Simulation summary

formula	space group	case	lab value	theory	remark	result
alpha-CsSO2F	Pnma, no. 62	-	-	PBE0@PBE	-	theoretical energy band gap 7.05 eV
La2O3	P6/mmm, no. 191	-	La2O3 (Ia-3): volume = 18.62 Å³/atom (diffraction)	DFT-r2SCAN	-	atomic volume 22.9 Å^3/atom
Ca2FeSbO6	P2_1/m, no. 11	-	-	optB88-vdW	not the ground state	net magnetic moment μ 0.46 μB/atom
SnBiInTe4	-	ultrathin sheet	-	DFT-PBE	doubtful	conduction band minimum below the vacuum level 4.54 eV
L12 Pd3Au	-	-	-	PET-OMAD-S (machine-learned potential)	-	heat of formation -0.05 eV per atom
ordered Sn0.375Ge0.625	P3m1, no. 156	at p = 2 GPa	-	DFT-PBE	-	theoretical energy band gap 0.00 eV
Hg2MgTe3	P3m1, no. 156	-	-	MACE-MPA-0 (machine-learned potential)	-	frequency of the lowest Γ-point optical mode (negative values denote imaginary frequencies) 22.96 cm⁻¹
NbPtSe4	P2/m, no. 10	-	-	PBE+D3(BJ)	without LO-TO splitting	maximum zone-center phonon frequency (no LO-TO splitting) 241 cm⁻¹
hcp Ag	P6_3/mmc, no. 194	+3% equibiaxial strain in (0001)	-	GFN1-xTB (tight binding)	-	energy relative to the unstrained structure 11.89 meV/atom; mean in-plane stress (negative in compression) 3.340 GPa
Bi2O2Se	I4/mmm, no. 139	-0.8% uniaxial strain parallel to [001]	-	PET-OMat-S+D3(BJ) (machine-learned potential)	without LO-TO splitting	maximum zone-center phonon frequency (no LO-TO splitting) 433 cm⁻¹
NbMoSe4	-	ultrathin sheet, under an in-plane biaxial strain of +0.8%	-	LDA (VWN)	-	D(E) averaged from about 0.2 eV below to about 0.2 eV above EF 0.636 states/eV per atom
ReSSe	R3m, no. 160	-	-	rev-vdW-DF2	-	atomic volume 18.6 Å^3/atom